Computed values

LiTlTe (P4/nmm) was studied in HSE06, where its calculated least direct gap equals 1.97 eV.
Within HSE06, trigonal NaZn2ScO4 (P-3m1) is found to have a calculated least direct gap of 3.73 eV, a density of 4.61 g/cm³ and an energy above competing phases of 20 meV/atom.
Within r2SCAN, orthorhombic LuYAl2O6 (Pmc2_1) is found to have a calculated least direct gap of 6.53 eV.
Within r2SCAN, hexagonal CsTlO(CO3) (P-6) is found to have a calculated least direct gap of 1.64 eV.
rhombohedral NbHS2 (R3m) was studied in HSE06, where its calculated least direct gap equals 2.71 eV.
hexagonal Zr3O4F4 (P-6) was studied in HSE06, where its calculated least direct gap equals 5.56 eV.
In the lab, ZnSiO3 (R-3) shows a density of 5.253 g/cm³ (ilmenite, X-ray density, powder X-ray diffraction). Within HSE06, ZnSiO3 ilmenite is found to have a calculated least direct gap of 6.15 eV, a density of 5.24 g/cm³ and an energy above competing phases of 142 meV/atom.
cubic Sr2SnSe4 (Fd-3m) was studied in HSE06, where its calculated least direct gap equals 0.67 eV.
As measured, ZrSe2 (P-3m1) has a smallest direct gap of 1.61 eV. 1T-ZrSe2 was studied in HSE06, where its calculated least direct gap equals 1.86 eV.
Within HSE06, monoclinic Na2Tl2P2S6 (C2/m) is found to have a calculated least direct gap of 2.92 eV.
AgRhS2 (P21/m) was studied in r2SCAN, where its calculated least direct gap equals 1.17 eV.
Within HSE06, orthorhombic Ba2OI2 (Ibam) is found to have a calculated least direct gap of 4.27 eV.
Within r²SCAN+D4, monoclinic LuOAt (P2_1/m) is found to have a calculated least direct gap of 2.56 eV.
trigonal GaNH2 (P3m1) was studied in HSE06, where its calculated least direct gap equals 2.91 eV.
As measured, AgGaSe2 (I-42d) has a band gap of 1.83 eV. Within HSE06, tetragonal AgGaSe2 (P-4m2) is found to have a calculated least direct gap of 0.95 eV.
Within HSE06, orthorhombic RbAuTe (Cmcm) is found to have a calculated least direct gap of 1.91 eV.
Within HSE06, monoclinic Li2CeBr2Cl4 (C2/m) is found to have a calculated least direct gap of 2.33 eV.
Within HSE06, trigonal Pb3V4O13 (P3) is found to have a calculated least direct gap of 3.28 eV.
monoclinic CaMgAs2O7 (C2) was studied in HSE06, where its calculated least direct gap equals 5.55 eV.
Within HSE06, trigonal ZnGe2Se3 (P3m1) is found to have a calculated least direct gap of 1.47 eV.
Within r2SCAN, BaGeP2S6 (P21) is found to have a calculated least direct gap of 2.88 eV.
orthorhombic BaCdTe2 (Pnma) was studied in HSE06, where its calculated least direct gap equals 1.96 eV.
monoclinic Sr(BrO3)2·H2O (C2/c) was studied in HSE06, where its calculated least direct gap equals 6.00 eV.
Experimentally, SnO (P4/nmm) has a smallest direct gap of 2.5 eV. Within HSE06, SnO (Pca21) is found to have a calculated least direct gap of 2.99 eV.